cubic diamond (C), -2% biaxial strain in the (001) plane by r²SCAN (remark: without LO-TO splitting) => ω_max(Γ) 1374 cm-1 [experiment: unstrained C (diamond, Fd-3m): highest zone-centre phonon 1332.3 cm⁻¹ (triply degenerate, only first-order mode, Raman)]
fluorite-type CoSi2 (Fm-3m), +3% shear strain between [001] and [110] by GFN1-xTB (tight binding) (remark: without LO-TO splitting) => ω_max(Γ) 341 cm-1
HfZr₂SiO₈ (Pmm2) by CHGNet 0.3.0 (machine-learned potential) (remark: without LO-TO splitting) => ω_max(Γ) 705 cm-1
TaWN₂ (Pmm2), +3% biaxial strain in the (010) plane by r²SCAN (remark: without LO-TO splitting) => ω_max(Γ) 560 cm-1
α-Ti (P6₃/mmc), -0.8% biaxial strain in the (0001) plane by r²SCAN (remark: without LO-TO splitting) => ω_max(Γ) 172 cm-1
Bi2O2Se (I4/mmm), +3% uniaxial strain along [001] by PBE+D3(BJ) (remark: without LO-TO splitting) => ω_max(Γ) 442 cm-1
Ca₃SiSe (Imma), -3% biaxial strain in the (001) plane by r²SCAN (remark: without LO-TO splitting) => ω_max(Γ) 299 cm-1
zincblende SiC, -1% biaxial strain in the (001) plane by GGA-PBE (remark: without LO-TO splitting) => ω_max(Γ) 789 cm-1 [experiment: unstrained SiC (3C (zinc blende), F-43m): highest zone-centre phonon 797.5 cm⁻¹ (292 K, FTIR reflectance)]
CuPt-ordered Ga₂PAs, +1% uniaxial strain along [11-20] by MACE-MPA-0+D3(BJ) (machine-learned potential) (remark: without LO-TO splitting) => ω_max(Γ) 347 cm-1
rocksalt NbC, at 4.5 GPa by optB88-vdW (remark: without LO-TO splitting) => ω_max(Γ) 535 cm-1 [experiment: NbC (Fm-3m) at ambient pressure: zone-centre TO phonon 17 THz, or 567 cm⁻¹ (zone-centre optical mode, TO and LO not distinguished)]
TiS (P6₃/mmc), +0.75% biaxial strain in the (0001) plane by LDA (remark: without LO-TO splitting) => ω_max(Γ) 371 cm-1
gamma′-Co₄N by GGA-PBE (remark: without LO-TO splitting) => ω_max(Γ) 626 cm-1
Fe2Pd3Ag3 (P4mm) by SevenNet-l3i5 (machine-learned potential) (remark: without LO-TO splitting) => ω_max(Γ) 205 cm-1
TaNbC2 (P-6m2), at 5 GPa by GGA-PBE (remark: without LO-TO splitting) => ω_max(Γ) 694 cm-1
half-Heusler ScAuSn (F4̄3m), -1.5% uniaxial strain along [001] by GGA-PBE (remark: without LO-TO splitting) => ω_max(Γ) 202 cm-1
WSeTe, free-standing 2D crystal by GGA-PBE (remark: without LO-TO splitting) => ω_max(Γ) 273 cm-1